Simulation summary

| compound | symmetry | case | experiment | functional | remark | result |
|---|---|---|---|---|---|---|
| Hf2S4Br3Cl | P1, #1 | - | - | HSE06+D3(BJ) | - | calculated smallest direct gap 2.607 eV |
| Fr2Rb3KH6 | Cm, #8 | - | - | r2SCAN meta-GGA | - | density 3.612 g/cm³; mean distance to the nearest neighbour 3.003 Å; lattice constant a 22.56 Å; lattice constant b 4.316 Å; lattice constant c 7.481 Å; β of the conventional cell 109.3 ° |
| Li3IrO4 | Cmmm, #65 | - | - | r2SCAN meta-GGA | not the ground state | magnetic moment 0.25 μB per atom |
| Pd4PtAg4 | I4/mmm, #139 | - | - | HISS | - | calculated band gap 0.00 eV |
| ThO2 | Fm-3m, #225 | at 6 GPa | ThO2 (Fm-3m) at ambient pressure: volume = 14.57 Å³/atom (diffraction) | PET-MAD-S 1.6 (machine-learned potential) | - | volume 14.2 Å³ per atom |
| Ba2CaSrNb2O9 | P-3m1, #164 | - | - | AM05 | doubtful | hole mass (harmonic mean over directions) 1.880 m_e |
| Al3NPAs | Imm2, #44 | at 7.5 GPa | - | BLYP | - | volume 17.1 Å³ per atom |
| HfTaN | Cmmm | - | - | r2SCAN meta-GGA | - | density 14.39 g/cm³; mean distance to the nearest neighbour 2.151 Å; lattice constant a 7.191 Å; lattice constant b 7.586 Å; lattice constant c 3.160 Å; mean distance from the Ta site to its 3 nearest neighbours 2.149 Å |
| Ag4InBi3Sb4 | Pm | - | - | SG4 | - | calculated band gap 0.00 eV |
| Rb2HgF6 | Fm-3m, #225 | - | - | HSE06 hybrid DFT | doubtful: the run may have ended in a false, metastable or unconverged electronic or spin state | lowest optical phonon at the zone centre (negative if imaginary) -666.9 cm⁻¹ |
| Al3As2Sb | Imm2, #44 | - | - | HSE06 hybrid DFT | - | electron effective mass 0.32 electron masses |
| Zn3PtGa4 | P4/mmm | - | - | HISS+SOC | - | density of states within about 0.2 eV of the Fermi level 0.307 states/eV per atom |
| full-Heusler MnCo2Al | - | +1.6% biaxial strain in the (001) plane, other dimensions held | - | PBEsol+DMFT | - | largest lasting moment of a d shell in the paramagnet 3.288 μB; largest instantaneous moment of a d shell 3.502 μB |
| HfTiNbN3 | I4mm | at 1.5 GPa | - | OFR2 | - | volume 10.6 Å³ per atom |
| SrGaScS4 | P4/nbm, #125 | - | - | GGA-PBEsol | doubtful | hole mass (harmonic mean over directions) 1.533 m_e |
| Hf3ZrSe8 | P-3m1 | - | - | r2SCAN meta-GGA | - | calculated band gap 0.69 eV |
| Pb2CdSnS4 | R-3m, #166 | - | - | PET-OMat-S (machine-learned potential) | - | lowest optical phonon at the zone centre (negative if imaginary) 37.08 cm⁻¹ |
| HfRhNiCu | Pmmm, #47 | +0.8% biaxial strain in the (001) plane | - | r2SCAN meta-GGA | - | density of states within about 0.2 eV of the Fermi level 0.260 states/eV per atom; mean Fermi velocity 3.197 10⁵ m/s; energy relative to the unstrained cell 1.692 meV/atom; mean in-plane stress, positive in tension 2.403 GPa |
| Ag4TiTe4 | I-42m, #121 | - | - | r2SCAN+rVV10 | - | electron effective mass 0.92 electron masses |
| ScCu2AlO4 | P-3m1, #164 | - | - | v2-sregTM | doubtful | hole mass (harmonic mean over directions) 2.294 m_e |
| AlNiPt2 | P4/mmm | - | - | r2SCAN meta-GGA | - | calculated band gap 0.00 eV |
| SrAl2C2 | P-3m1, #164 | -1% biaxial strain in the (0001) plane | - | PET-OMat-S (machine-learned potential) | - | volume 14.1 Å³ per atom |
| Mg2CdZn2Se5 | R3m, #160 | - | - | r2SCAN meta-GGA | - | lowest optical phonon at the zone centre (negative if imaginary) 27.22 cm⁻¹ |
| Ga5PBi3Sb | Imm2, #44 | - | - | optPBE-vdW | - | calculated band gap 0.00 eV |